First-principles data

Crystal, Symmetry, System, Theory, Remark, Result, measured
HfMoTe8Zr2, -, atomically thin sheet, HSE03, "doubtful: the run may have ended in a false, metastable or unconverged electronic or spin state", largest on-site spin moment 1.917 μ_B, -
NaSrMn2F7, Imma, -, r2SCAN meta-GGA, -, largest on-site spin moment 4.620 μ_B, -
monoclinic CsLiMn3O6, No. 5, -, PBE+U, -, largest on-site spin moment 3.764 μ_B, -
tetragonal Mn2OSe, No. 115, -1% equibiaxial strain in (001), DFT (PBEsol), -, largest on-site spin moment 3.218 μ_B; energy relative to the unstrained structure 1.001 meV/atom; mean biaxial stress (tension positive) -1.116 GPa, -
cubic AuTm, No. 221, -, PBE+D3+U, -, largest on-site spin moment 1.447 μ_B, -
Br2Fe, -, atomically thin sheet, HSE06 hybrid DFT, "doubtful: the run may have ended in a false, metastable or unconverged electronic or spin state", largest on-site spin moment 3.642 μ_B, -
triclinic Mn3NaO12V4, No. 2, -, PBE+U, -, largest on-site spin moment 4.470 μ_B, -
orthorhombic FGaMnO5Sr2, No. 47, -, DFT (PBEsol), not the ground state, largest on-site spin moment 2.326 μ_B, -
BaCrFeO4, Cm, -, r2SCAN meta-GGA, -, largest on-site spin moment 3.860 μ_B, -
BrClCo, -, "atomically thin sheet, biaxially strained in plane by +1.5%", HSEsol, -, largest on-site spin moment 2.642 μ_B, -
monoclinic CrNaO2, No. 12, -, HSE06 hybrid DFT, -, largest on-site spin moment 2.875 μ_B, -
orthorhombic AgFe5O8, No. 53, -, r2SCAN meta-GGA, -, largest on-site spin moment 4.020 μ_B, -
tetragonal CaCuF4, No. 140, -, DFT (PBE), -, largest on-site spin moment 0.788 μ_B, -
monoclinic HLiO10P3V, No. 5, -, revPBE, -, largest on-site spin moment 1.797 μ_B, -
monoclinic F5LiMn, No. 15, -, r2SCAN meta-GGA, -, largest on-site spin moment 2.770 μ_B, -
rhombohedral FOV, No. 166, -, DFT (PBE), -, largest on-site spin moment 1.923 μ_B, -
Se2V, -, atomically thin sheet, DFT (PBE), -, largest on-site spin moment 0.873 μ_B, -
β-BaO14P4V2, -, -, PBE+U, -, largest on-site spin moment 1.890 μ_B, -
orthorhombic FeNbO4, No. 65, spins antiparallel between neighbouring (001) planes, DFT (PBEsol), -, largest on-site spin moment 3.817 μ_B; energy difference E − E(FM start) -103.8 meV per Fe atom, -
spinel Cr2HgS4, -, -, DFT (PBEsol), -, largest on-site spin moment 2.727 μ_B, "ordered moment 2.71 μB (for Cr, 4.2 K)"
tetragonal CoF3K, No. 123, -0.8% uniaxial deformation along [110], DFT (PBEsol), -, "largest on-site spin moment 2.515 μ_B; energy relative to the unstrained structure 0.288 meV/atom; uniaxial stress (+ tensile, − compressive) -0.715 GPa", "unstrained CoF3K (P4/mmm): ordered moment 3.33 μB (powder, for Co, neutron diffraction)"
tetragonal Cr2O10Sr5V, No. 107, -, r2SCAN meta-GGA, -, largest on-site spin moment 2.600 μ_B, -
spinel CdCr2S4, -, spins antiparallel between neighbouring (001) planes, DFT (PBE), -, largest on-site spin moment 3.141 μ_B, "CdCr2S4 (normal cubic spinel, Fd-3m): ordered moment 3 μB (single crystal, for Cr, 2 K, SQUID magnetometry)"
monoclinic Cl2I2MnNi, No. 8, -, DFT-LDA, -, largest on-site spin moment 4.350 μ_B, -